Simulation summary

compound, space group, system, theory, remark, result, measured
Fe₂AlB₂, Cmmm, "uniaxial ε_[100] = +3.6%, ε_⊥ = 0", SCAN, -, electronic density of states near the Fermi level (within about 0.2 eV) 0.159 states/eV per atom; spin polarisation near the Fermi level 50.69 %; maximum site-projected spin moment 1.615 μB, "unstrained Fe2AlB2 (Cmmm): ordered moment 1.22 μB (for Fe, 5 K, SQUID saturation magnetization per Fe atom)"
V₂InC, P6₃/mmc, -, PBEsol+SOC, -, electronic density of states near the Fermi level (within about 0.2 eV) 0.621 states/eV per atom, -
Mg₃Cu₄Ga, I4/mmm, -, DFT (r2SCAN), -, electronic density of states near the Fermi level (within about 0.2 eV) 0.211 states/eV per atom, -
Ni₂AgSn, Amm2, -, SCAN, -, electronic density of states near the Fermi level (within about 0.2 eV) 0.643 states/eV per atom, -
AuCu₂Ag, I4̄m2, -, DFT (PBEsol), -, electronic density of states near the Fermi level (within about 0.2 eV) 0.277 states/eV per atom; ⟨v_F⟩ 11.38 10⁵ m/s; modulus of rigidity (Hill average) 26.13 GPa; isotropic Young's modulus in the Voigt–Reuss–Hill (VRH) scheme 74.22 GPa; single-crystal elastic constant C11 166.9 GPa; single-crystal elastic constant C12 161.7 GPa, -
W3Ni, Pm-3n, -, DFT (LDA), -, electronic density of states near the Fermi level (within about 0.2 eV) 1.047 states/eV per atom, -
Pd2Cu2Ag3, Cm, +2% biaxial strain in the (010) plane, DFT (r2SCAN), -, electronic density of states near the Fermi level (within about 0.2 eV) 0.289 states/eV per atom; E_strained − E_unstrained 1.451 meV/atom; mean in-plane stress (negative in compression) 0.666 GPa, -
RhB₂, Pmmn, -, SG4, -, electronic density of states near the Fermi level (within about 0.2 eV) 0.478 states/eV per atom, -
ZnSnBi₂, P4/mmm, -, DFT (r2SCAN), doubtful, electronic density of states near the Fermi level (within about 0.2 eV) 0.514 states/eV per atom; ⟨v_F⟩ 9.130 10⁵ m/s, -
Nb₅WCo₄, P4/mmm, uniaxial strain ε = +1.5% along [001], DFT (PBEsol), -, electronic density of states near the Fermi level (within about 0.2 eV) 1.179 states/eV per atom; E_strained − E_unstrained 2.680 meV/atom; uniaxial stress σ (positive in tension) 3.627 GPa, -
Sc4Te3Se, Cmmm, -, DFT (r2SCAN), -, electronic density of states near the Fermi level (within about 0.2 eV) 0.626 states/eV per atom, -
Co₂PtNi, Amm2, -, SOGGA, "doubtful: the average over energy may be far from the value at the Fermi level itself, and can even change the other way", electronic density of states near the Fermi level (within about 0.2 eV) 1.007 states/eV per atom; spin polarisation near the Fermi level -66.90 %, -
MoZn, I4/mmm, -, r²SCAN+rVV10, -, electronic density of states near the Fermi level (within about 0.2 eV) 0.336 states/eV per atom, -
Pd₃Si, Pm3̄m, same cell size and shape as Ni₃Si, hybrid DFT (HSE06), -, electronic density of states near the Fermi level (within about 0.2 eV) 0.154 states/eV per atom; ⟨v_F⟩ 3.575 10⁵ m/s; modulus of rigidity (Hill average) 226.0 GPa; isotropic Young's modulus in the Voigt–Reuss–Hill (VRH) scheme 617.4 GPa; single-crystal elastic constant C11 948.0 GPa; single-crystal elastic constant C12 678.8 GPa, -
Rh₆PtCu, C2/m, -, hybrid DFT (HSE06), -, electronic density of states near the Fermi level (within about 0.2 eV) 0.805 states/eV per atom, -
Y2TaP3O, Immm, -, MVS, -, electronic density of states near the Fermi level (within about 0.2 eV) 0.053 states/eV per atom, -
CoReSe4, Cmmm, -, DFT (PBEsol), -, electronic density of states near the Fermi level (within about 0.2 eV) 0.883 states/eV per atom, -
Co₃Mn₂Ru₂Ni, P4̄m2, -, WC, -, electronic density of states near the Fermi level (within about 0.2 eV) 1.210 states/eV per atom; spin polarisation near the Fermi level 38.21 %; maximum site-projected spin moment 2.032 μB, -
hcp hafnium, P6₃/mmc, -, DFT (r2SCAN), -, electronic density of states near the Fermi level (within about 0.2 eV) 0.669 states/eV per atom; ⟨v_F⟩ 4.286 10⁵ m/s, -
Zr₃Fe₂Au, P4/mmm, -, BLYP, -, electronic density of states near the Fermi level (within about 0.2 eV) 0.848 states/eV per atom, -
Ru₂CuAl₆, C2/m, "uniaxial ε_[100] = +2.4%, ε_⊥ = 0", AM05, -, electronic density of states near the Fermi level (within about 0.2 eV) 0.220 states/eV per atom, -
Pd5Mn, Cmmm, -, DFT (PBEsol), -, electronic density of states near the Fermi level (within about 0.2 eV) 1.149 states/eV per atom; spin polarisation near the Fermi level 12.25 %; maximum site-projected spin moment 3.822 μB, -
Ni₃Co, P6₃/mmc, -1.2% biaxial strain parallel to (0001), MS-B86bl, "doubtful: the cells may be in different spin or electronic states, so their differences needn't come from the stated change", electronic density of states near the Fermi level (within about 0.2 eV) 1.194 states/eV per atom; spin polarisation near the Fermi level -75.31 %; maximum site-projected spin moment 1.933 μB, "unstrained Ni3Co (alloy, Fm-3m): ordered moment 1.9 μB (for Co, neutron diffuse scattering)"
V₂B, I4/mcm, at 5 GPa, hybrid DFT (HSE06), -, electronic density of states near the Fermi level (within about 0.2 eV) 0.385 states/eV per atom, -
Cr₇Sn, Pm3̄, same cell size and shape as Cr₇Ge, DFT (r2SCAN), -, electronic density of states near the Fermi level (within about 0.2 eV) 0.795 states/eV per atom, -
PtTiGeSi, P4mm, -, r²SCAN+SOC, -, electronic density of states near the Fermi level (within about 0.2 eV) 0.679 states/eV per atom, -
RuCo₃Ge₃Si, R3, -, DFT (r2SCAN), -, electronic density of states near the Fermi level (within about 0.2 eV) 0.454 states/eV per atom; spin polarisation near the Fermi level -32.34 %; maximum site-projected spin moment 0.872 μB, -
SnAs₂Se₂Te₂, I4̄m2, same cell size and shape as SnSb₂Se₂Te₂, DFT (r2SCAN), doubtful, electronic density of states near the Fermi level (within about 0.2 eV) 0.402 states/eV per atom, -
CaPb₃, Pm3̄m, -, DFT (LDA), doubtful, electronic density of states near the Fermi level (within about 0.2 eV) 0.471 states/eV per atom; ⟨v_F⟩ 4.910 10⁵ m/s, -
TiNb₂, Cmcm, -2% biaxial strain parallel to (100), hybrid DFT (HSE06), -, electronic density of states near the Fermi level (within about 0.2 eV) 1.047 states/eV per atom; E_strained − E_unstrained 10.70 meV/atom; mean in-plane stress (negative in compression) -4.132 GPa, -
anti-CdCl2-type diyttrium carbide, -, [112̄0]–[0001] shear strain: +3.38%, vdW-DF-C09, -, electronic density of states near the Fermi level (within about 0.2 eV) 0.921 states/eV per atom; ⟨v_F⟩ 2.264 10⁵ m/s; E_strained − E_unstrained 1.010 meV/atom; shear stress component 0.432 GPa, -
In₇Te, Fm3̄m, -, PBEsol+D3(BJ), "doubtful: the k-mesh, or the interpolation on it, may be too coarse", electronic density of states near the Fermi level (within about 0.2 eV) 0.386 states/eV per atom, -